Computed values

We ran r2SCAN on La2PtAl3 (space group R-3m) (at 0.5 GPa) and found that its mean atomic volume is 21 A^3/atom.
When Al2RhNi (space group R3m) is calculated with HSE06, the DOS within ~0.2 eV of E_F is 0.361 states/eV per atom and the Fermi velocity averaged over the Fermi surface is 5.630 10⁵ m/s.
We ran PBEsol on VNa3S2Se2 (space group Fmm2) (remark: doubtful) and found that its ε_∞ (isotropic average) is 7.251 and its orientationally averaged refractive index in the long-wavelength limit is 2.693.
When Ti4PAsBiSb (space group P2/m) (-1.5% biaxial strain in the (001) plane) is calculated with HISS+SOC, the DOS within ~0.2 eV of E_F is 0.372 states/eV per atom, the strain-induced change in total energy is 5.146 meV atom⁻¹ and the avg. in-plane stress (+ = tension) is -2.937 GPa.
When half-Heusler BiPtEr (with the lattice vectors of ErPtSb) is calculated with PBEsol+SOC, the net magnetic moment μ is 0.9 Bohr magnetons per atom.
When CuNiRuTa (space group Pmmm) (ε_biax = -0.8% in the (001) plane) is calculated with HSE06, the mean atomic volume is 13 A^3/atom.
When SnCdO3 (space group R-3c) is calculated with PBEsol, the CBM effective mass is 0.15 m_0.
When SrLiSb (space group P-6m2) is calculated with MVS, the CBM effective mass is 0.62 m_0.
When In2SnPd (space group Cmmm) is calculated with PBEsol, the mean atomic volume is 24 A^3/atom.
When Ru2YGeSi (space group I4mm) (ε_biax = +1% in the (001) plane) is calculated with PET-OMat-S (machine-learned potential) (remark: without LO-TO splitting), the ω_max(Γ) is 380 cm^-1.
We ran LDA on Al3Ni2Ti (space group P-3m1) and found that its DOS within ~0.2 eV of E_F is 0.529 states/eV per atom.
When InGd2 (space group P63/mmc) is calculated with PET-OMat-S (machine-learned potential), the mean atomic volume is 29 A^3/atom. When it is measured, the volume is 28.57 Å³/atom (diffraction).
When In2MgSe4 (space group I-4) is calculated with PET-MAD-S 1.6 (machine-learned potential), the mean atomic volume is 29 A^3/atom.
When TiRb2BrCl5 (space group I4mm) is calculated with PBEsol (remark: doubtful), the CBM effective mass is 2.12 m_0.
We ran PBEsol on Ga6PAs5 (space group C222) and found that its bulk modulus K is 72 GPa.
We ran PBEsol+D3(BJ) on AsSBr (space group P21/m) and found that its CBM effective mass is 0.25 m_0.
We ran HSE06 on V2TiZr3C6 (space group P3m1) and found that its E_form is -0.8 eV atom⁻¹.
We ran PBEsol+D3 on InAgI4 (space group I-4) and found that its lowest zone-center optical phonon frequency (negative if imaginary) is 37.35 cm^-1.
When LaBrI2 (space group Cmcm) is calculated with B3PW91, the theoretical minimum vertical band gap is 3.828 eV.
When Tl2BaS4 (space group Cccm) is calculated with r2SCAN, the lowest zone-center optical phonon frequency (negative if imaginary) is 31.66 cm^-1.
We ran r2SCAN on AlZnScO4 (space group R3m) (-3.6% strain along [0001], no Poisson relaxation) and found that its strain-induced change in total energy is 15.11 meV atom⁻¹ and its σ_uniaxial (tensile > 0) is -12.47 GPa.
We ran HSE06 on Cu2InAlSe4 (space group I-4) (-0.75% biaxial strain in the (001) plane) and found that its theoretical energy gap is 1.5 eV.
When V6IrAu (space group Pm-3) is calculated with optB88-vdW, the DOS within ~0.2 eV of E_F is 1.131 states/eV per atom.
We ran PBEsol on SnCuY3Se7 (space group P63) and found that its theoretical energy gap is 1.1 eV.